Simulation summary

According to rev-vdW-DF2, Ga5Al3Te3Se5 [P3m1] has a volume of 27.2 Å³ per atom.
At the PET-OMat-S (machine-learned potential) level, tetragonal Al3AuPr [I4mm] shows a volume of 20.7 Å³ per atom.
At the DFT (PBEsol) level, tetragonal Ge2Ni2PdRh [P4mm] (-0.75% uniaxial strain along [100]) shows a volume of 13.0 Å³ per atom.
At the DFT (PBEsol) level, CuBC4N4 [P-43m] (-2% biaxial strain in the (110) plane) shows a volume of 15.3 Å³ per atom.
According to PET-OMAD-S+D3(BJ) (machine-learned potential), rhombohedral Br2La2Sn [R-3m] has a volume of 32.4 Å³ per atom.
According to CHGNet 0.3.0+D3(BJ) (machine-learned potential), RbSc5Te4Se4 [Cm] (+3.6% biaxial strain in the (001) plane) has a volume of 27.8 Å³ per atom.
At the vdW-DF-cx level, hexagonal BaSb [P63/mmc] shows a volume of 42.2 Å³ per atom.
According to DFT (PBEsol), hexagonal CuSnU [P63/mmc] (+2% biaxial strain in the (0001) plane) has a volume of 19.5 Å³ per atom.
According to PET-MAD-S 1.6 (machine-learned potential), orthorhombic AgAu4Sb [Cmmm] has a volume of 19.2 Å³ per atom.
At the HSE06 hybrid DFT level, rhombohedral SeTe2Y4 [R-3m] shows a volume of 28.8 Å³ per atom.
At the r2SCAN meta-GGA level, Sc2RuCu [Fm-3m] shows a volume of 16.6 Å³ per atom.
According to r2SCAN meta-GGA, tetragonal Mo4Si3W [I4/mcm] has a volume of 14.3 Å³ per atom.
At the DFT-LDA level, tetragonal ordered SnS0.4Se0.2Te0.4 [I4mm] shows a volume of 27.3 Å³ per atom.
Experiment gives unstrained AgGaTe2 (I-42d) a volume of 29.51 Å³/atom (diffraction). According to DFT (PBEsol), AgGaTe2 [I-42d] (+0.5% biaxial strain in the (001) plane) has a volume of 29.9 Å³ per atom.
At the PET-OMat-S (machine-learned potential) level, cubic MgS4Sn3 [Pm-3m] shows a volume of 23.6 Å³ per atom.
At the HSE06 hybrid DFT level, HfAl3C2N2 [C2/m] shows a volume of 10.2 Å³ per atom.
At the r2SCAN+D3(BJ) level, C24H15NF6O8S8 [P-1] (remark: doubtful: the cell isn't fully relaxed) shows a volume of 10.4 Å³ per atom.
At the PET-OMat-S (machine-learned potential) level, Ta7In [Cmmm] shows a volume of 18.7 Å³ per atom.
At the DFT (PBEsol) level, tetragonal Pd2PtTl [P4/mmm] shows a volume of 16.2 Å³ per atom.
At the AM05 level, trigonal Ir2Pt7 [P-31m] shows a volume of 14.7 Å³ per atom.
At the PET-OMat-S (machine-learned potential) level, cubic Ni5O8 [F-43m] shows a volume of 10.6 Å³ per atom.
At the DFT (PBEsol) level, monoclinic C3Lu2Mo2 [C2/m] shows a volume of 13.7 Å³ per atom.
According to DFT (PBEsol), tetragonal ordered TiTa0.5Nb0.5NiAl5 [I4/mmm] has a volume of 15.0 Å³ per atom.
At the rVV10 level, monoclinic Nb2PdS6 [C2/m] (at 1.5 GPa) shows a volume of 19.3 Å³ per atom.